When MoSSe [P-3m1] is calculated with PET-OMAD-S+D3(BJ) (machine-learned potential), the volume per atom is 17 Å3/atom.
We ran DFT (PBE) on Na2BiSbO6 [R3] (+0.5% biaxial strain in the (0001) plane) and found that its volume per atom is 14 Å3/atom.
When TlGaTe2 [I4/mcm] (-1.5% uniaxial strain along [001]) is calculated with DFT (PBEsol), the volume per atom is 29 Å3/atom. In the lab, unstrained TlGaTe2 (I4/mcm) shows a volume of 30.48 Å³/atom (diffraction).
When ordered AlAs<sub>0.5</sub>Sb<sub>0.5</sub> [P-4m2] is calculated with revTPSS, the volume per atom is 26 Å3/atom.
When barium scandium niobium oxide (Ba<sub>2</sub>ScNbO<sub>6</sub>) [P4/mmm] (+1% uniaxial deformation along [110]) is calculated with r2SCAN meta-GGA, the volume per atom is 14 Å3/atom.
When InGa<sub>4</sub>PAs<sub>4</sub> [Cm] is calculated with SevenNet-l3i5+D3(BJ) (machine-learned potential), the volume per atom is 23 Å3/atom.
When ordered ZnSe<sub>0.8</sub>Te<sub>0.2</sub> [I-4m2] ((100) in-plane biaxial strain of +1%) is calculated with Stillinger-Weber (force field), the volume per atom is 24 Å3/atom.
When β-SnSe ((010) in-plane biaxial strain of +1.6%) is calculated with rev-vdW-DF2, the volume per atom is 28 Å3/atom. When unstrained SnSe (Fm-3m) is measured, the volume is 27.27 Å³/atom (diffraction).
We ran SevenNet-l3i5 (machine-learned potential) on Ta3NbO10 [Amm2] (+0.8% biaxial strain in the (001) plane) and found that its volume per atom is 18 Å3/atom.
We ran DFT (PBEsol) on pyrite-type CdS2 [Pa-3] (+2% uniaxial strain along [111]) and found that its volume per atom is 21 Å3/atom.
When GaAl3N4 [P-43m] is calculated with PBE+D3(BJ), the volume per atom is 11 Å3/atom.
We ran DFT (PBEsol) on intermetallic Mn<sub>3</sub>Sn [P6<sub>3</sub>/mmc] ((0001) in-plane biaxial strain of +0.8%) and found that its volume per atom is 13 Å3/atom.
We ran PBE+D3(BJ) on intermetallic LiMgBi [P4/nmm] and found that its volume per atom is 22 Å3/atom.
We ran DFT (PBE) on GeSi3 [P-4m2] and found that its volume per atom is 21 Å3/atom.
We ran DFT (PBEsol) on PtNi3Ge2Si2 [Pm] (+1.2% biaxial strain in the (100) plane) and found that its volume per atom is 13 Å3/atom.
We ran r2SCAN meta-GGA on Ta<sub>2</sub>Nb<sub>2</sub>AsP<sub>3</sub> [Pmm2] (-1.2% uniaxial deformation along [100]) and found that its volume per atom is 16 Å3/atom.
We ran DFT (PBE) on indium gallium phosphide (InGa<sub>2</sub>P<sub>3</sub>) [Cm] and found that its volume per atom is 23 Å3/atom.
When L12 PdCu3 [Pm-3m] is calculated with DFT (PBE), the volume per atom is 13 Å3/atom. In experiments on it, the volume is 12.56 Å³/atom (diffraction).
When AlBNSb [Pmm2] is calculated with PBE+D3(BJ), the volume per atom is 16 Å3/atom.
We ran PET-OMat-S (machine-learned potential) on tin carbide (Sn<sub>5</sub>C<sub>3</sub>) [Pm] (under an applied pressure of 3 GPa) and found that its volume per atom is 19 Å3/atom.
When cesium lithium molybdenum oxide (CsLiMoO<sub>4</sub>) [I-4] is calculated with DFT-LDA, the volume per atom is 19 Å3/atom.
We ran PET-OMAD-S (machine-learned potential) on D019 YAl<sub>3</sub> ((0001) in-plane biaxial strain of -3.6%) and found that its volume per atom is 18 Å3/atom.
When C [R-3m] is calculated with GFN1-xTB (tight binding), the volume per atom is 9 Å3/atom. Experimentally, C (Fd-3m) has a volume of 5.67 Å³/atom (293 K, diffraction).
We ran EAM (force field) on intermetallic Co<sub>2</sub>Pt<sub>3</sub>PdNi<sub>2</sub> [Pmm2] and found that its volume per atom is 13 Å3/atom.